First-principles data

Compound  Symmetry  System  Method  Remark  Highest zone-center phonon [cm-1]  expt.
InNaK2As2  Ibam, no. 72  -  PET-MAD-S 1.6+D3(BJ) (machine-learned potential)  without LO-TO splitting  220  -
GaAlP2  Pmn21  -  PBEsol  without LO-TO splitting  442  -
ordered Hf0.75Zr0.25  Pmm2, no. 25  +2.4% biaxial strain in the (010) plane  PET-OMat-S (machine-learned potential)  without LO-TO splitting  136  -
sphalerite-type cadmium telluride  -  -2.4% biaxial strain in the (001) plane  PBE+D3(BJ)  without LO-TO splitting  154  unstrained CdTe (F-43m): highest zone-centre phonon = 141 cm⁻¹ (Raman scattering)